{"formula": "Nb2WCrN4", "sg": "Amm2", "case": "-2% biaxial strain in the (001) plane", "xc": "PBEsol", "average DOS within approximately ±0.2 eV of the Fermi level [states/eV per atom]": 0.381, "spin polarization near the Fermi level [%]": 36.97, "largest atomic spin magnetic moment [μ_B]": 1.178, "elastic strain energy [meV atom⁻¹]": 19.79, "average in-plane stress (tensile positive) [GPa]": -16.11}
{"formula": "LiAgCl2", "sg": "R-3m", "case": "+1.6% uniaxial strain along [1-100]", "xc": "SevenNet-l3i5 (machine-learned potential)", "elastic strain energy [meV atom⁻¹]": 0.449, "uniaxial tensile stress (negative in compression) [GPa]": 0.448}
{"formula": "CaTi2O4", "sg": "Cmcm", "case": "+1.6% uniaxial strain along [010]", "xc": "GFN1-xTB (tight binding)", "average DOS within approximately ±0.4 eV of the Fermi level [states/eV per atom]": 0.747, "elastic strain energy [meV atom⁻¹]": 2.296, "uniaxial tensile stress (negative in compression) [GPa]": 5.288}
{"formula": "L12 Pt3Ga", "sg": "Pm-3m", "case": "+1.5% uniaxial strain along [001]", "xc": "PBE", "remark": "doubtful", "elastic strain energy [meV atom⁻¹]": 1.946}
{"formula": "Mg2Pd3O8", "sg": "P6_3mc", "case": "+2.25% shear strain between [1-100] and [0001]", "xc": "PBEsol", "remark": "doubtful: the k-points may have missed a band edge, or a crossing of bands", "electron effective mass m* [m_0]": 1.44}
{"formula": "B2NP", "sg": "Pmm2", "case": "at 1 GPa", "xc": "GFN1-xTB (tight binding)", "remark": "doubtful", "electron effective mass m* [m_0]": 0.51}
{"formula": "MoPI", "sg": "P-6m2", "case": "at 4 GPa", "xc": "rev-vdW-DF2", "average DOS within approximately ±0.2 eV of the Fermi level [states/eV per atom]": 0.684}
{"formula": "Pb2SnZrO6", "sg": "Fm-3m", "xc": "PBE", "formation enthalpy [eV/atom]": -1.90}
{"formula": "Sc2Ni2Sn", "sg": "P4/mbm", "case": "-0.75% uniaxial strain along [001]", "xc": "PBE", "a-axis lattice constant [Å]": 7.133, "c-axis lattice parameter [Å]": 3.378, "density [g cm⁻³]": 6.300, "average nearest-neighbor distance [Å]": 2.632, "shortest Sc–neighbor distance in the first coordination shell [Å]": 2.682, "maximum first-shell Sc–neighbour separation r_max [Å]": 2.711, "measured": "unstrained Sc2Ni2Sn (P4/mbm): a = 7.093, c = 3.38 Å (diffraction)"}
{"formula": "PbSnMoO6", "sg": "P312", "xc": "PBEsol", "mean atomic volume [Å³/atom]": 14.3}
{"formula": "Ga3B3N5As", "sg": "P3m1", "case": "at 0.5 GPa", "xc": "r²SCAN+rVV10", "mean atomic volume [Å³/atom]": 10.0}
{"formula": "Al2AsP", "sg": "P3m1", "case": "+1.5% biaxial strain in the (10-10) plane", "xc": "GFN1-xTB (tight binding)", "remark": "without LO-TO splitting", "highest-frequency Γ mode without LO–TO splitting [cm-1]": 375}
{"formula": "Ge3Si3N8", "sg": "C2", "xc": "PET-OMAD-S (machine-learned potential)", "remark": "without LO-TO splitting", "highest-frequency Γ mode without LO–TO splitting [cm-1]": 907}
{"formula": "Ta4Nb3C7", "sg": "R-3m", "case": "+2% biaxial strain in the (0001) plane", "xc": "PBE", "lattice strain Δd/d_0 of the (0001) planes [%]": -1.396}
{"formula": "Li2SbNbS6", "sg": "R-3", "xc": "PBEsol", "density [g cm⁻³]": 3.619, "average nearest-neighbor distance [Å]": 2.436, "a-axis lattice constant [Å]": 6.275, "c-axis lattice parameter [Å]": 16.99, "mean Sb-site bond distance (CN = 6) [Å]": 2.535}
{"formula": "ScPb2SbO6", "sg": "P4/mmm", "case": "+3.6% biaxial strain in the (100) plane", "xc": "r²SCAN+rVV10", "electron effective mass m* [m_0]": 0.31}